Compound & Space group & Case & experiment & Theory & Result \\
\hline
GeSiS2Se2 & C2 & C2 order with 50% unlike pairs & - & PET-OMAD-S (machine-learned potential) & ΔE$_{f}$ -0.41 eV atom⁻¹ \\
PdNi7 & P2/m & +3% biaxial strain in the (001) plane, other dimensions held & - & PBEsol & magnetic moment per atom 0.61 μB/atom \\
cubic Fe$_{7}$W & Im$\bar{3}$m & - & - & EAM (force field) & volume 12.1 Å³/atom \\
trigonal Ti$_{4}$Ru$_{2}$CN & P$\bar{3}$m1 & constrained to the Ti$_{4}$Mo$_{2}$CN lattice & - & PBE & calculated E$_{gap}$ 0.00 eV \\
tetragonal Pb$_{2}$ZrTiO$_{6}$ & P4/mmm & - & - & HSEsol & calculated E$_{gap}$ 2.87 eV \\
Fe2PtNi & Pmmm & +1% biaxial strain in the (001) plane & - & EAM (force field) & volume 11.9 Å³/atom \\
rhombohedral Ba$_{2}$OTe & R$\bar{3}$m & - & Ba2OTe (P4/nmm): band gap = 2.93 eV (single crystal, optical absorption edge) & HSE06@PBE & calculated direct band gap 2.368 eV \\
monoclinic Ga$_{6}$PAs$_{2}$Sb$_{3}$ & Pm & constrained to the In$_{6}$PAs$_{2}$Sb$_{3}$ lattice & - & PET-MAD-S 1.6 (machine-learned potential) & B$_{0}$ 24 GPa \\